## tetragonal CuSrO2, uniaxially strained by +2.25% along [100], zero transverse strain
HSEsol results
remark: without LO-TO splitting
ω_max(Γ): 530 cm^-1
expt.: unstrained CuSrO2 (Cmcm): highest zone-centre phonon 580 cm⁻¹ (single crystal, polarized far-infrared reflectivity fit)

## PtCs2F4Cl2 (space group I4/mmm, #139)
DFT (PBEsol) results
remark: without LO-TO splitting
ω_max(Γ): 554 cm^-1

## lead telluride (PbTe) (space group P63/mmc, #194)
GAM results
remark: without LO-TO splitting
ω_max(Γ): 95 cm^-1
expt.: PbTe (Fm-3m): highest zone-centre phonon 31.7 cm⁻¹ (a transverse optical mode, at 300 K)

## HgNa3F6 (space group R3, #146), at p = 16 GPa
PET-MAD-S 1.6 (machine-learned potential) results
remark: without LO-TO splitting
ω_max(Γ): 513 cm^-1

## SnSc2SrO6 (space group R3, #146), at p = 4 GPa
DFT (r2SCAN) results
remark: without LO-TO splitting
ω_max(Γ): 704 cm^-1

## Hg5CdSe2Te4 (space group Cm, #8), at p = 2 GPa
MACE-MPA-0 (machine-learned potential) results
remark: without LO-TO splitting
ω_max(Γ): 157 cm^-1

## AgCuB2S2Se2 (space group C2, #5), +1.6% (010) biaxial strain, out-of-plane dimension fixed
DFT (PBEsol) results
remark: without LO-TO splitting
ω_max(Γ): 623 cm^-1

## IrLa (space group R-3m, #166)
HSEsol results
remark: without LO-TO splitting
ω_max(Γ): 215 cm^-1